| crystal | symmetry | functional | remark | result | experiment |
|---|---|---|---|---|---|
| Li₂BaSnSe₄ | I4̄2m, tetragonal | r2SCAN+rVV10 | - | ρ_calc 4.54 g/cm3; formation energy ΔEcp relative to the most competing phases -35 meV per atom; atomization energy per atom 3.83 eV atom⁻¹ | - |
| Ruddlesden-Popper SrLa₂Al₂O₇ | - | r2SCANh | - | calculated smallest direct gap 4.47 eV; ρ_calc 6.13 g/cm3; formation energy ΔEcp relative to the most competing phases 5 meV per atom | - |
| LiAl(CN₂)₂ | Pnnm, orthorhombic | r2SCAN meta-GGA | - | net magnetic moment μ 0.00 Bohr magnetons per atom | - |
| Mn₃Co₄Al | Im3̄m, cubic | r2SCAN meta-GGA | - | net magnetic moment μ 1.51 Bohr magnetons per atom | - |
| La₂YMn₃O₉ | Pnma, orthorhombic | r2SCAN+U | - | E_form -3.01 eV atom⁻¹ | - |
| TmCoAl | Cmcm, orthorhombic | r2SCAN meta-GGA | 4f moments left out | net magnetic moment μ 0.00 Bohr magnetons per atom | - |
| SrPtGe₂As | I4mm, tetragonal | PBEsol with the coupling to phonons | - | electronic specific heat coefficient γ 3.18 mJ/(mol K²) | - |
| Ga2TeSe2 | I41md | HSEsol | - | E_form -0.61 eV atom⁻¹ | - |
| Li₂Si₂O₅ | Ccc2, orthorhombic | GGA-PBE | - | V/N 11.7 Å3/atom | volume 11.23 Å³/atom (293 K, diffraction) |
| rhombohedral LaOF | R3̄m, rhombohedral | HSE06 hybrid DFT | - | E_form -4.01 eV atom⁻¹ | formation enthalpy -1211 kJ/mol (powder, 298 K, oxide melt drop solution calorimetry) |
| Ni₃B₂ | C2/c, monoclinic | r2SCAN meta-GGA | - | net magnetic moment μ 0.00 Bohr magnetons per atom | - |
| Mo₅Te₇Se₃ | R3m, rhombohedral | r2SCAN+rVV10 | - | V/N 24.1 Å3/atom | - |